Computed values

formula & symmetry & case & method & remark & volume per atom [Å^3/atom] & measured \\
\hline
ordered Sc$_{0.2}$Ga$_{0.4}$Al$_{0.4}$N & R3m & biaxially strained by -1% in the (0001) plane & r2SCAN & - & 11.4 & - \\
As4Se5 & P21/m & - & r2SCAN+D3(BJ) & - & 27.9 & - \\
Mn$_2$NiPt$_9$ & P$\bar{3}$m1 & - & HSE06 & doubtful & 14.9 & - \\
CsInBiH & P3m1 & - & HSE06 & - & 33.8 & - \\
TiTa$_3$C$_2$P$_2$ & P3m1 & - & r2SCAN & - & 13.2 & - \\
BaSrCuZn & R3m & - & LDA & - & 31.2 & - \\
Au2AgZn & P4/mmm & at 4 GPa & WC & - & 15.8 & - \\
Sc$_2$CS & P6$_3$/mmc & - & HSE06 & - & 15.2 & - \\
ordered SnS$_{0.25}$Se$_{0.5}$Te$_{0.25}$ & P4/mmm & - & r2SCAN & - & 27.9 & - \\
ordered Mg$_{0.5}$Zn$_{0.5}$Ag & Fm$\bar{3}$m & - & vdW-DF-cx & - & 16.5 & volume = 16.78 Å³/atom (diffraction) \\
trigonal LiNbO$_3$ & - & pressurized to 12 GPa & revPBE0 & - & 9.8 & LiNbO3 (R3c) at ambient pressure: volume = 10.61 Å³/atom (293 K, diffraction) \\
Cs$_2$RbScF$_6$ & Fm$\bar{3}$m & - & TM & - & 20.2 & - \\